Calculations on GeNaSb [P6<sub>3</sub>mc, No. 186] with r2SCAN meta-GGA (remark: without LO-TO splitting) yield a highest Γ-point phonon frequency of 226 cm-1.
Calculations on F<sub>6</sub>PTl [R-3m, No. 166] with DFT (PBEsol) (remark: without LO-TO splitting) yield a highest Γ-point phonon frequency of 781 cm-1.
Calculations on Mg<sub>4</sub>SSe<sub>3</sub> [R3m, No. 160] with DFT (PBEsol) yield a lowest zone-centre optic mode frequency (negative when imaginary) of 40.31 cm-1, a lattice thermal conductivity at 300 K, averaged over x, y and z of 12.08 W/(m·K), a phonon thermal conductivity perpendicular to the c-axis at 300 K of 13.71 W/(m·K) and an average lattice thermal conductivity of the isotopically pure crystal at 300 K of 12.72 W/(m·K).
With r2SCAN+rVV10, we obtain for As<sub>2</sub>CuMg<sub>2</sub>O<sub>8</sub> [P-1, No. 2] (remark: doubtful) an electron effective mass of 6.89 m_0.
With HSE06 hybrid DFT, we obtain for Cl<sub>2</sub>F<sub>4</sub>Rb<sub>2</sub>S [I4/mmm, No. 139] (on the lattice of Cs2SF4Cl2) a theoretical minimum direct band gap of 3.204 eV.
With PET-OMat-S (machine-learned potential), we obtain for rock-salt SSc [Fm-3m, No. 225] a mean atomic volume of 17.8 Å³ per atom. When it is measured, the volume is 17.23 Å³/atom (diffraction).
With DFT (PBEsol), we obtain for CoSnCl4F2 [P-1] a polycrystalline longitudinal elastic wave velocity v<sub>l</sub> of 4.011 km s⁻¹, a speed of sound (shear waves, polycrystal) of 2.410 km s⁻¹ and a Θ<sub>D</sub> (elastic) of 291.8 K.
Calculations on Cd2SnSiBi4 [I-42m] with HSE06 hybrid DFT yield a theoretical band-gap energy of 0.00 eV.
Calculations on InN<sub>2</sub>Ti<sub>4</sub>Zn [P-6m2, No. 187] with PET-MAD-S 1.6 (machine-learned potential) yield a mean atomic volume of 13.6 Å³ per atom.
With PET-OMAD-S (machine-learned potential), we obtain for ZrSn2SiO8 [Cmm2] a polycrystalline shear modulus in the Voigt-Reuss-Hill approximation of 102.0 GPa, an isotropic Young's modulus in the Voigt–Reuss–Hill (VRH) scheme of 263.4 GPa, a ν (Hill average) of 0.291, a polycrystalline longitudinal elastic wave velocity v<sub>l</sub> of 7.586 km s⁻¹, a speed of sound (shear waves, polycrystal) of 4.117 km s⁻¹ and a Θ<sub>D</sub> (elastic) of 612.2 K.
With DFT (PBEsol), we obtain for GeMo<sub>2</sub>Si<sub>3</sub> [P4mm, No. 99] an electronic DOS in a window of about ±0.2 eV centered on the Fermi energy of 0.098 states/eV per atom, a polycrystalline shear modulus in the Voigt-Reuss-Hill approximation of 181.0 GPa, an isotropic Young's modulus in the Voigt–Reuss–Hill (VRH) scheme of 421.1 GPa, a ħω_p (directional average) of 2.328 eV, a Drude ħω_p (ab-plane component) of 2.139 eV and a Drude ħω_p (c-axis component) of 2.666 eV.
Calculations on CdGeSe<sub>7</sub>Zn<sub>5</sub> [R3m, No. 160] with r2SCAN meta-GGA yield a mean atomic volume of 24.6 Å³ per atom.
Calculations on GaPt<sub>8</sub> [I4/mmm, No. 139] with DFT (PBEsol) yield an elastic stiffness constant C<sub>33</sub> of 331.2 GPa, an elastic stiffness constant C<sub>44</sub> of 90.34 GPa, a ν (Hill average) of 0.380, a polycrystalline longitudinal elastic wave velocity v<sub>l</sub> of 4.255 km s⁻¹, a speed of sound (shear waves, polycrystal) of 1.872 km s⁻¹ and a Θ<sub>D</sub> (elastic) of 255.8 K.
With DFT (PBEsol), we obtain for LiVTe2 [P63/mmc] (+2% biaxial strain in the (0001) plane) a mean atomic volume of 21.3 Å³ per atom.
With HSE06 hybrid DFT, we obtain for Sc4AuIn3 [P4/mmm] a theoretical band-gap energy of 0.00 eV.
With DFT (PBEsol), we obtain for Cs<sub>2</sub>F<sub>5</sub>Hg [P4/mmm, No. 123] a theoretical band-gap energy of 0.00 eV.